DFT results

| Compound | Symmetry | System | Method | Remark | Result | experiment |
|---|---|---|---|---|---|---|
| SnAs | R3m | - | PBEsol+D3 | - | average DOS within approximately ±0.2 eV of the Fermi level 0.076 states/eV per atom | - |
| Ru2AgCuNi2 | #6 | - | PBEsol | - | avg. distance from Ni to its 12 NNs 2.624 Å | - |
| ordered Mg0.5Zn0.5Ga2O4 | #12 | point defect Cd_Ga (4-fold site), 1 in every 8 substituted | BLYP+D3(BJ) | - | net spin magnetisation per cell 1 μB; highest spin magnetic moment among all atomic sites 0.246 μB | - |
| Co2AlSi | #225 | - | PBEsol | - | magnetic moment per atom 0.3 μB/atom | - |
| LaCN2F | #11 | (110) surface plane, 9.4 Å thick layer | r²SCAN | - | electron affinity 2.1 eV | - |
| TaWMo2 | #71 | (010) surface plane, 4.5 Å thick layer | r2SCAN+SOC | - | surface formation energy 3.1 J/m2 | - |
| RaAlO6I | #149 | point defect Al_i^{×}, 27-atom supercell, referenced to the pure elements | PBEsol | doubtful: the cell's symmetry or starting geometry may have kept it from a lower structure | formation enthalpy 1.4 eV | - |
| TiRhCu | I4mm | neutral O interstitial, 27-atom cell | r²SCAN | - | largest host-atom relaxation distance 0.322 Å | - |
| Au2In | #140 | (101) surface plane, 9.1 Å thick layer | GAM | doubtful: it includes the strain energy of another functional's geometry | surface formation energy 0.3 J/m2 | - |
| SnGeSi4 | #156 | point defect P_Ge (next to 1 Ge and 3 Si), 1 in every 6 substituted | r²SCAN | - | average DOS within approximately ±0.4 eV of the Fermi level 0.176 states/eV per atom | - |
| hexagonal LiO | #194 | point defect Cr_Li (site 1 of 2), 1 in every 36 substituted | TPSSh | doubtful: the run may have ended in a false, metastable or unconverged electronic or spin state | theoretical max. energy gap near EF 0.642 eV; theoretical HOMO-LUMO gap 0.000 eV | undoped LiO (P63/mmc): optical gap 3.0 eV (powder, 295 K, UV/Vis diffuse reflectance) |
| BaPtAl2 | #160 | (11-20) surface plane, 6.5 Å thick layer | HSE06 | - | theoretical band gap 0.0 eV | - |